| Compound | Symmetry | Case | Theory | Remark | Result | expt. |
|---|---|---|---|---|---|---|
| Cd3ZnPbSeTe4 | C222 | - | DFT (PBE) | - | theoretical lowest direct band-gap energy E<sub>dir</sub> 0.749 eV | - |
| BaZnSbF | P4/nmm, No. 129 | - | PET-MAD-S 1.6+D3(BJ) (machine-learned potential) | - | volume 24 Å³/atom | volume = 24.08 Å³/atom (293 K, diffraction) |
| FeRh2O4 | I41/amd | - | r2SCAN meta-GGA | - | theoretical band gap on the k-point mesh, which may exceed the true gap (0 if below 0.1 eV) 0.00 eV | - |
| Y<sub>2</sub>Ni<sub>3</sub>PCl | R3m, No. 160 | - | MACE-MPA-0 (machine-learned potential) | doubtful: it relaxed to a cell whose proportions differ from the given one's by over 8%; without LO-TO splitting | top zone-centre optical mode 340 cm^-1 | - |
| AlBN2 | P3m1 | - | r2SCAN meta-GGA | - | volume 8 Å³/atom | - |
| rutile TiO<sub>2</sub> | P4<sub>2</sub>/mnm, No. 136 | -1% uniaxial strain along [100] | DFT (PBEsol) | - | low-frequency dielectric constant 397 | unstrained TiO2 (rutile, P42/mnm): static permittivity = 100 (298 K) |
| Co<sub>4</sub>Ag<sub>5</sub>Sn<sub>3</sub> | P3m1, No. 156 | - | DFT (PBE) | - | magnetization M 0.4 Bohr magnetons per atom | - |
| WPt | Pmma, No. 51 | -2% biaxial strain in the (100) plane | CHGNet 0.3.0 (machine-learned potential) | - | energy difference ΔE with respect to the unstrained lattice 14.44 meV/atom; mean in-plane stress (negative in compression) -7.857 GPa | - |
| ordered Cd<sub>0.2</sub>Zn<sub>0.8</sub>S | P3m1, No. 156 | - | DFT (PBE) | - | theoretical energy band gap 1.5 eV | Cd0.2Zn0.8S (alloy, F-43m): band gap = 3.25 eV (film, 190 nm, optical absorption) |
| ordered InAs<sub>0.5</sub>P<sub>0.5</sub> | P-4m2, No. 115 | +2.4% biaxial strain in the (001) plane | DFT (PBEsol) | - | out-of-plane strain normal to (001) -2.709 % | - |
| ordered YPd<sub>4</sub>Ga<sub>0.5</sub>Al<sub>0.5</sub> | Cmmm, No. 65 | - | PET-OMat-S (machine-learned potential) | - | volume 18 Å³/atom | - |
| ordered NiGe<sub>0.5</sub>Si<sub>0.5</sub> | Pmn2<sub>1</sub>, No. 31 | -2% biaxial strain in the (010) plane | DFT (PBE) | - | a-axis length 3.335 Å; length of lattice vector b 5.448 Å; c lattice constant 5.617 Å; crystallographic density D<sub>x</sub> 7.097 g/cm³; average nearest-neighbor distance 2.321 Å; shortest center-to-vertex distance in the Ge coordination polyhedron 2.369 Å | - |
| ordered CsPbBr<sub>1.5</sub>I<sub>1.5</sub> | Pmmm, No. 47 | - | DFT (PBE) | without LO-TO splitting | top zone-centre optical mode 108 cm^-1 | - |
| SiFe2Al | Fm-3m | - | DFT-LDA | - | theoretical energy band gap 0.0 eV | - |
| MgSnTa2O8 | Amm2 | -1% biaxial strain in the (010) plane | DFT (PBE) | - | volume 14 Å³/atom | - |
| CoTi | R-3m, No. 166 | - | PET-OMat-S (machine-learned potential) | - | volume 14 Å³/atom | - |
| HfNb<sub>5</sub>Ti<sub>4</sub>Si<sub>6</sub> | Amm2, No. 38 | on the lattice of HfZr5Ti4Si6 | DFT (PBEsol) | - | DOS within ~0.4 eV of E<sub>F</sub> 0.911 states/eV per atom | - |
| RbGeBr<sub>2</sub>I | P4/mmm, No. 123 | at 8 GPa | DFT (PBEsol) | - | volume 28 Å³/atom | - |
| CsPt2S3 | R-3m | - | HSE06@PBE | - | theoretical energy band gap 2.2 eV | - |
| BaSrTiZrO6 | F-43m | - | MACE-MPA-0 (machine-learned potential) | - | VRH shear modulus G 76.41 GPa; Hill-averaged Young's modulus 197.4 GPa; elastic tensor component C<sub>11</sub> 285.4 GPa; elastic tensor component C<sub>12</sub> 94.09 GPa; elastic tensor component C<sub>44</sub> 65.72 GPa | - |
| SrHfO<sub>2</sub> | R3m, No. 160 | - | DFT (PBEsol) | doubtful | m<sub>h</sub>* (harmonic average over directions) 1.485 mₑ | - |
| CoSi | Fm-3m, No. 225 | - | r2SCAN meta-GGA | - | DOS within ~0.2 eV of E<sub>F</sub> 0.654 states/eV per atom; average band velocity magnitude at E<sub>F</sub> 5.005 10⁵ m/s; energy per atom referenced to the P213 structure 792.5 meV/atom | - |
| TaSe<sub>2</sub> | - | two-dimensional structure | DFT (PBE) | - | DOS within ~0.2 eV of E<sub>F</sub> 0.594 states/eV per atom; mean in-plane stiffness (2D Young's modulus) 76.23 N/m | - |
| GeSi<sub>2</sub>N<sub>4</sub> | Pm, No. 6 | +1.5% uniaxial strain along [100] | DFT (PBEsol) | - | largest Ge–ligand distance in the first coordination shell 1.843 Å; mean transverse normal strain -0.422 % | - |